First-principles data

Experimentally, Ca2Co2O5 (Pbcm) has a volume of 12.01 Å³/atom (300 K, diffraction). According to r²SCAN, brownmillerite Ca$_{2}$Co$_{2}$O$_{5}$ (Ima2) (remark: not the ground state; doubtful: the cell's symmetry or starting geometry may have kept it from a lower structure) has a cell volume per atom of 11.8 A^3/atom. At the r2SCAN+rVV10 level, Pd2Cu2InSn (I4mm) (+0.8% biaxial strain in the (110) plane) shows a cell volume per atom of 16.5 A^3/atom. At the SG4 level, tetragonal TiMoN (P4/nmm) shows a cell volume per atom of 11.6 A^3/atom. At the r²SCAN level, tetragonal BaCa$_{3}$S$_{4}$ (P4/mmm) (at 2 GPa) shows a cell volume per atom of 25.2 A^3/atom. At the GGA-PBEsol level, BaTiN2 (No. 129) shows a cell volume per atom of 15.5 A^3/atom. At the LDA level, tetragonal HfTi$_{5}$C$_{3}$N$_{3}$ (P4mm) shows a cell volume per atom of 9.8 A^3/atom. At the rVV10 level, YFBr2 (P63/mmc) shows a cell volume per atom of 24.0 A^3/atom. According to HSE, cubic ScCu$_{4}$In (F$\bar{4}$3m) ([001] axis strained uniaxially by +2.4%) has a cell volume per atom of 14.9 A^3/atom. In experiments on unstrained GeO2 (P42/mnm), the volume is 9.20 Å³/atom (diffraction). According to LDA, GeO2 (Pna21) (-0.5% uniaxial strain along [100]) has a cell volume per atom of 14.4 A^3/atom. At the r²SCAN level, rhombohedral PbCdS$_{2}$ (R$\bar{3}$m) shows a cell volume per atom of 23.3 A^3/atom. At the GGA-PBEsol level, trigonal SrGdAu$_{2}$Ga$_{2}$ (P$\bar{3}$m1) shows a cell volume per atom of 22.4 A^3/atom. At the rVV10 level, monoclinic HfTiSe$_{6}$ (Pm) shows a cell volume per atom of 23.1 A^3/atom. At the HSE03+SOC level, Au2TeS (Cmc21) (remark: doubtful: it relaxed to a cell whose proportions differ from the given one's by over 8%) shows a cell volume per atom of 26.0 A^3/atom. According to r2SCAN+rVV10, orthorhombic K$_{3}$F$_{2}$Br (Immm) ([100] axis strained uniaxially by +4.5%) has a cell volume per atom of 25.0 A^3/atom. According to GFN1-xTB (tight binding), tetragonal Ge$_{3}$Si (P$\bar{4}$m2) (at 2 GPa) has a cell volume per atom of 23.1 A^3/atom. At the GGA-PBEsol level, rhombohedral SiSn (R$\bar{3}$m) ([0001] axis strained uniaxially by +0.5%) shows a cell volume per atom of 26.7 A^3/atom.